1. GeO₈Ti₃ (#65), keeping the Sn₃GeO₈ lattice: DFT (PBEsol) (remark: without LO-TO splitting) highest Γ-point phonon frequency 663 cm-1
2. HfO₂ (#137), uniaxial strain ∥ [100]: +1.5%: PET-OMAD-S (machine-learned potential) (remark: without LO-TO splitting) highest Γ-point phonon frequency 651 cm-1 [experiment: unstrained HfO2 (P21/c): highest zone-centre phonon 773 cm⁻¹ (Raman scattering)]